Calculated properties

GAM gives the cadmium mercury zinc sulfide Cd₂HgZn₂S₅ (R3m) a ΔEf of -0.45 eV/atom. LDA predicts that GaIn₄P₄Sb (R3m) has a V/N of 25.4 A^3/atom. HSE06 predicts that HgZn3SSe3 (P3m1) has a calculated Eg^dir of 1.153 eV. MACE-MPA-0 (machine-learned potential) predicts that SnHf₄C₂Se (P6̄m2) has a ΔEf of -1.00 eV/atom. r²SCAN+D3(BJ) predicts that the hafnium tin sulfide Hf₂SnS₆ (P3̄m1) (remark: without LO-TO splitting) has an ω_max(Γ) of 364 cm^-1. RS-DDH predicts that the thallium niobium oxide Tl₃NbO₄ (Imm2) (at 4 GPa) has a calculated energy gap of 3.11 eV. LDA gives the cadmium telluride CdTe (P6₃/mmc) an average DOS within approximately ±0.2 eV of the Fermi level of 0.277 states/eV per atom and a mean Fermi velocity ⟨vF⟩ of 4.577 10⁵ m/s. r²SCAN+SOC predicts that La₃SbBiAs (C2/c) (at 1 GPa) has a V/N of 33.3 A^3/atom. vdW-DF predicts that CdSiN₂ (I4̄2d) (at 5 GPa) has a V/N of 12.2 A^3/atom. N12 predicts that Cu₂In₃ intermetallic (P3̄m1) has an average DOS within approximately ±0.2 eV of the Fermi level of 0.399 states/eV per atom. BEEF-vdW predicts that the titanium mercury bromide Ti₂HgBr₄ (C2/m) has a ΔEf of -1.08 eV/atom. PBEsol gives the titanium zirconium tungsten nitride TiZrW₂N₄ (Amm2) a ΔEf of -1.14 eV/atom. HSE06+D3(BJ) predicts that the titanium tin selenide Ti₂SnSe₆ (P3̄m1) has an elastic stiffness c33 of 55.94 GPa, an elastic stiffness c44 of 17.67 GPa and a VRH Poisson's ratio of 0.224. PBEsol gives Mg2Zn2SeTe3 (P-4m2) (+1.5% shear strain between [100] and [001]) a frequency of the lowest Γ-point optical mode (negative values denote imaginary frequencies) of 36.69 cm^-1. SCAN+rVV10 gives La2YSn (P4/mmm) a V/N of 30.0 A^3/atom. LDA gives hexagonal LiO (+1.6% (0001) biaxial strain, out-of-plane dimension fixed) a calculated energy gap of 2.07 eV. Measurements on unstrained LiO (P63/mmc) find an optical gap of 3.0 eV (powder, 295 K, UV/Vis diffuse reflectance). AM05 gives Ga₂InPAs₂ (Imm2) (remark: doubtful: it includes the strain energy of another functional's geometry) a ΔEf of -0.29 eV/atom. HSE06 gives wurtzite-stannite ZnAg₂SiS₄ a calculated Eg^dir of 2.585 eV. Measurements on ZnAg2SiS4 (Pc) find an optical gap of 3.28 eV (at an unstated temperature, by diffuse reflectance spectroscopy). r²SCAN gives Mg2Pb3S3Se2 (R-3m) a V/N of 24.1 A^3/atom. HSE06 predicts that the mercury selenide HgSe (P3₂21) (ε_[11̄00] = -0.75%, uniaxial) has a calculated Eg^dir of 2.110 eV. Measurements on unstrained HgSe (F-43m) find a band gap of 0.0 eV (zero-gap material). r²SCAN+D3(BJ) gives the cesium aluminum telluride CsAlTe₂ (C2/c) an average ε∞ of 4.498 and an orientationally averaged refractive index in the long-wavelength limit of 2.121. r²SCAN gives Na2Au2Se3S (Amm2) an effective mass of electrons of 0.63 mₑ. LDA gives LiN3 (I4/mcm) a V/N of 9.7 A^3/atom. HSE06 predicts that LuBaO₆I (P312) has a calculated energy gap of 4.12 eV.